First-principles data

Crystal & Space group & System & Theory & Remark & Ionization potential (IP) [eV] & experiment \\
\hline
(11-20)-oriented rhombohedral Al$_{2}$CS surface & R3m & film thickness 6.9 Å & rVV10 & - & 4.97 & - \\
MoSTe & - & two-dimensional crystal & revPBE & doubtful & 4.32 & - \\
(11-20)-oriented rhombohedral CuNbO$_{3}$ surface & R-3c & film thickness 5.1 Å & PBE & - & 5.82 & - \\
(001)-oriented tetragonal ordered Sc$_{0.5}$Al$_{0.5}$N surface & I4$_{1}$/amd & film thickness 8.4 Å & PBEsol & - & 3.84 & - \\
(100)-oriented orthorhombic MgSiN$_{2}$ surface & Pna2$_{1}$ & film thickness 8.0 Å & HSE06@PBE & - & 5.70 & - \\
(001)-oriented cubic SnS$_{2}$ surface & Fd-3m & film thickness 10.4 Å & HSE06@PBE & - & 6.59 & SnS2 (2H polytype, hexagonal layered, P-3m1): ionisation energy = 6.44 eV (single crystal, (001) face, 300 K, XPS valence band and secondary electron cut-off) \\
(110)-oriented zircon-type ScPO$_{4}$ surface & - & film thickness 4.7 Å & PBE & - & 7.84 & - \\
(010)-oriented monoclinic Mg$_{2}$CdZnO$_{4}$ surface & Cm & film thickness 8.4 Å & PBE & - & 5.65 & - \\
Bi$_{2}$InSbTe$_{6}$ & - & two-dimensional crystal & PBE & doubtful & 5.26 & - \\
(11-20)-oriented rhombohedral CuInPI surface & R3m & film thickness 14.5 Å & PBEsol & - & 4.70 & - \\
(101)-oriented tetragonal Bi$_{2}$O$_{2}$Se surface & I4/mmm & film thickness 3.7 Å & LDA & - & 5.37 & Bi2O2Se (I4/mmm): ionisation energy = 5.1 eV (n-type, valence band level) \\
(100)-oriented orthorhombic InGaAlSb$_{3}$ surface & Imm2 & film thickness 8.9 Å & PBEsol & - & 4.63 & - \\
(110)-oriented MgO surface & - & film thickness 4.5 Å & LDA & - & 4.36 & MgO (Fm-3m): ionisation energy = 9.1 eV (UPS) \\
ZrSnS4 & - & (110) film, about 8 Å thick ({100} on the underlying cubic axes), with Se for the outermost S & PBEsol & - & 6.06 & - \\
wurtzite GaSb & P63mc & (10-10) surface, 11.2 Å film & PBEsol+D3(BJ) & - & 4.39 & GaSb (F-43m): ionisation energy = 4.76 eV \\
(001)-oriented orthorhombic HfO$_{2}$ surface & Pbca & film thickness 5.1 Å & LDA & - & 7.64 & - \\